Computed values

When CuGe2O5 [Pmc2_1] is calculated with HSE, the computed band gap is 4.2 eV.
We ran r²SCAN+rVV10 on Pb3Sn [P6_3/m] and found that its bulk elastic modulus is 47 GPa.
We ran r²SCAN on K3Bi2V3O12 [C2/c] and found that its bulk elastic modulus is 42 GPa.
We ran r²SCAN+U on ZnNi(BO3)2 [R-3] and found that its volume is 9 Å^3/atom.
We ran r²SCAN on K2LiAsO4 [Pbca] and found that its bulk elastic modulus is 36 GPa.
We ran r²SCAN with independent particles and HSE06's gap, where absorption reaches 1 per μm on YSiHBrF3 [P2/m] and found that its photon energy at which the absorption coefficient reaches 1 μm⁻¹ is 3.20 eV.
We ran Boltzmann equation in r²SCAN on Ba4Ca2Sn9O24 [C2/m] (temperature: 300) and found that its direction-averaged lattice contribution to the thermal conductivity at room temperature from Boltzmann transport theory at the r2SCAN level is 5.14 W/(m·K), its mean phonon Γ/ω (r2SCAN, 300 K) is 1.6 % and its r2SCAN BTE coherent share of κ_lat at room temperature is 7.53 %.
When MgAl2BiSbTe [P3m1] (start: r²SCAN, carriers: holes) is calculated with G₀W₀@r²SCAN, with spin-orbit coupling where it matters, at 300 K, the m*_DOS (holes, G0W0) is 0.37 m₀.
We ran r²SCANh on La3Ga5O12 [Ia-3d] and found that its formation energy is -2.8 eV atom⁻¹.
When Mg2InSbTe2(100) surface [Pmn2_1] is calculated with r²SCAN+rVV10, the surface energy per unit area is 0.5 J/m².
When TlSn2Br5 [Pna2_1] is calculated with HSE06 with spin-orbit coupling where it matters, averaged at 300 K, the average hole effective mass (HSE06) is 1.66 m₀.
When β-TeO2 is calculated with HSE06+D3, the computed band gap is 3.9 eV. In experiments on it, the optical gap is 3.7 eV (optical absorption).